According to PBE, VAu4 (space group I4/m) (+1.2% biaxial strain in the (110) plane) has a lattice constant c of 4.092 Å, a crystal density of 16.07 g cm⁻³, an average nearest-neighbour interatomic distance of 2.855 Å, a minimum first-shell coordination distance d_min of V of 2.868 Å, a distance from vanadium to the furthest atom in its first coordination sphere of 2.931 Å and an ε⊥ (normal to the (110) plane) of -1.428 %. In the lab, unstrained VAu4 (Ni4Mo type, I4/m) shows c = 3.98 Å (ordered, body-centred tetragonal cell).
According to PBE+D3(BJ), Ga2TeSe (space group P-6m2) (+2% uniaxial deformation along [11-20]) has a lattice constant c of 16.19 Å, a crystal density of 5.219 g cm⁻³, an average nearest-neighbour interatomic distance of 2.513 Å, a minimum first-shell coordination distance d_min of Se of 2.522 Å, a distance from selenium to the furthest atom in its first coordination sphere of 2.541 Å and an average transverse strain of -0.454 %.
At the PBEsol level, CsKBrI (space group P4mm) (ε_biax = -2% in the (100) plane) shows a lattice constant c of 7.319 Å, a crystal density of 3.448 g cm⁻³, an average nearest-neighbour interatomic distance of 3.440 Å, a minimum first-shell coordination distance d_min of Cs of 3.536 Å, a distance from cesium to the furthest atom in its first coordination sphere of 3.667 Å and an ε⊥ (normal to the (100) plane) of 1.806 %.
According to r²SCAN, MoB (space group I41/amd) (+1% biaxial strain in the (100) plane) has a lattice constant c of 17.15 Å, a crystal density of 8.472 g cm⁻³, an average nearest-neighbour interatomic distance of 2.097 Å, a minimum first-shell coordination distance d_min of B of 1.862 Å, a distance from boron to the furthest atom in its first coordination sphere of 1.884 Å and an ε⊥ (normal to the (100) plane) of -0.635 %. As measured, unstrained MoB (α, I41/amd) has a density of 8.8 g/cm³. As measured, unstrained MoB (α, MoB type, I41/amd) has a = 3.11, c = 16.97 Å.
At the PBE level, InGaN2 (space group P-4m2) (+2% uniaxial deformation along [100]) shows a lattice constant c of 4.783 Å, a crystal density of 6.324 g cm⁻³, an average nearest-neighbour interatomic distance of 2.045 Å, a minimum first-shell coordination distance d_min of N of 1.999 Å, a distance from nitrogen to the furthest atom in its first coordination sphere of 2.173 Å and an average transverse strain of -0.543 %.
At the PBE level, MnZn3 (space group P4/mmm) (ε_biax = +1.5% in the (100) plane) shows a lattice constant c of 3.719 Å, a crystal density of 7.433 g cm⁻³, an average nearest-neighbour interatomic distance of 2.670 Å, a minimum first-shell coordination distance d_min of Zn of 2.670 Å, a distance from zinc to the furthest atom in its first coordination sphere of 2.747 Å and an ε⊥ (normal to the (100) plane) of -1.192 %.
According to PBEsol, Cd2HfGeO6 (space group R3) (remark: doubtful) has a lattice constant c of 13.63 Å and a ⟨dNN⟩ (Hf site, 6-fold coordination) of 2.081 Å.
At the r²SCAN level, sodium bismuth fluoride (NaBiF4) (space group R-3m) (remark: doubtful) shows a lattice constant c of 18.67 Å.
According to PBE, Lu2Ge2O5 (space group P-3m1) (pressurized to 3 GPa) (remark: doubtful) has a lattice constant c of 12.63 Å, a crystal density of 7.643 g cm⁻³ and a ΔV/V0 of -8.767 %.
At the PBEsol level, Hf2NbTiO8 (space group P-42m) (remark: doubtful: the cell may not be fully relaxed) shows a lattice constant c of 4.962 Å, a minimum first-shell coordination distance d_min of Ti of 1.864 Å and a distance from titanium to the furthest atom in its first coordination sphere of 1.864 Å.
According to PBEsol, HfTi3O8 (space group P-4m2) (+1% biaxial strain in the (100) plane) has a lattice constant c of 9.890 Å, a crystal density of 5.150 g cm⁻³, an average nearest-neighbour interatomic distance of 1.960 Å, a minimum first-shell coordination distance d_min of Hf of 1.994 Å, a distance from hafnium to the furthest atom in its first coordination sphere of 2.183 Å and an ε⊥ (normal to the (100) plane) of -0.789 %.
At the PBEsol level, CsSnI2Br perovskite (space group P4/mmm) (-0.75% uniaxial deformation along [100]) shows a lattice constant c of 5.756 Å, a crystal density of 4.452 g cm⁻³, an average nearest-neighbour interatomic distance of 3.224 Å, a minimum first-shell coordination distance d_min of Br of 2.878 Å, a distance from bromine to the furthest atom in its first coordination sphere of 2.878 Å and an average transverse strain of 0.065 %.
According to PBE, GeSi6C7 (space group I-4m2) (ε_biax = -2% in the (100) plane) has a lattice constant c of 30.24 Å, a crystal density of 3.722 g cm⁻³, an average nearest-neighbour interatomic distance of 1.875 Å, a minimum first-shell coordination distance d_min of Ge of 1.937 Å, a distance from germanium to the furthest atom in its first coordination sphere of 1.952 Å and an ε⊥ (normal to the (100) plane) of 0.664 %.
According to LDA, CsLaO2 (space group P4mm) (remark: doubtful) has a lattice constant c of 4.339 Å.
According to PBE+D3(BJ), W3ReSe8 (space group P-6m2) (-0.8% uniaxial deformation along [11-20]) has a lattice constant c of 25.52 Å, a crystal density of 9.666 g cm⁻³, an average nearest-neighbour interatomic distance of 2.529 Å, a minimum first-shell coordination distance d_min of Se of 2.524 Å, a distance from selenium to the furthest atom in its first coordination sphere of 2.536 Å and an average transverse strain of 0.128 %.
At the PBE+D3(BJ) level, bromine trifluoride (BrF3) (space group Cmc2_1) (ε_biax = +1% in the (001) plane) shows a lattice constant c of 5.987 Å, a crystal density of 3.310 g cm⁻³, an average nearest-neighbour interatomic distance of 1.878 Å, a minimum first-shell coordination distance d_min of F of 1.807 Å and a distance from fluorine to the furthest atom in its first coordination sphere of 2.136 Å. In the lab, BrF3 (Cmc21) shows a = 5.315, b = 7.305, c = 6.624 Å (diffraction, on the paper's own axes).
At the PBE level, Sr2TiNbO6 (space group P4/mmm) (ε_biax = +1.6% in the (100) plane) shows a lattice constant c of 8.129 Å, a crystal density of 5.206 g cm⁻³, an average nearest-neighbour interatomic distance of 2.156 Å, a minimum first-shell coordination distance d_min of Ti of 1.986 Å, a distance from titanium to the furthest atom in its first coordination sphere of 2.035 Å and an ε⊥ (normal to the (100) plane) of -0.832 %.
At the PBEsol level, ScGaN2 (space group P-4m2) (+3% uniaxial deformation along [100]) shows a lattice constant c of 4.575 Å, a crystal density of 4.578 g cm⁻³, an average nearest-neighbour interatomic distance of 2.009 Å, a minimum first-shell coordination distance d_min of Sc of 2.071 Å, a distance from scandium to the furthest atom in its first coordination sphere of 2.083 Å and an average transverse strain of -0.948 %.
According to PBE, YScAl2O6 (space group P-3m1) (ε_biax = +0.5% in the (10-10) plane) has a lattice constant c of 11.62 Å, a crystal density of 4.149 g cm⁻³, an average nearest-neighbour interatomic distance of 1.941 Å, a minimum first-shell coordination distance d_min of Al of 1.852 Å, a distance from aluminum to the furthest atom in its first coordination sphere of 1.942 Å and an ε⊥ (normal to the (10-10) plane) of -0.481 %.
According to PBE, rhombohedral BiFeO3 (space group R3c) (-1% biaxial strain in the (10-10) plane) (remark: not the ground state) has a lattice constant c of 13.73 Å, a crystal density of 8.460 g cm⁻³, an average nearest-neighbour interatomic distance of 2.056 Å, a minimum first-shell coordination distance d_min of Bi of 2.359 Å, a distance from bismuth to the furthest atom in its first coordination sphere of 2.483 Å and an ε⊥ (normal to the (10-10) plane) of 0.839 %. Measurements on unstrained BiFeO3 (R3c) find a density of 8.4 g/cm³. Measurements on unstrained BiFeO3 (R3c) find a = 5.572, c = 13.835 Å (10 K, diffraction).
At the PBE level, Mg2Mn2N (space group P4/mmm) (+1.5% uniaxial strain along [100]) (remark: not the ground state) shows a lattice constant c of 3.648 Å, a crystal density of 4.103 g cm⁻³, an average nearest-neighbour interatomic distance of 2.171 Å, a minimum first-shell coordination distance d_min of Mn of 1.824 Å and a distance from manganese to the furthest atom in its first coordination sphere of 3.094 Å.
At the PBEsol level, MnFePtNi5 (space group P4/mmm) (ε_biax = -2% in the (100) plane) shows a lattice constant c of 6.961 Å, a crystal density of 11.09 g cm⁻³, an average nearest-neighbour interatomic distance of 2.456 Å, a minimum first-shell coordination distance d_min of Mn of 2.446 Å, a distance from manganese to the furthest atom in its first coordination sphere of 2.540 Å and an ε⊥ (normal to the (100) plane) of 2.224 %.
At the r²SCAN level, MgHfO3 (space group P4mm) (remark: doubtful) shows a lattice constant c of 4.383 Å.
At the PBEsol level, Cu3O4 (space group I41/amd) (remark: doubtful) shows a lattice constant c of 9.264 Å.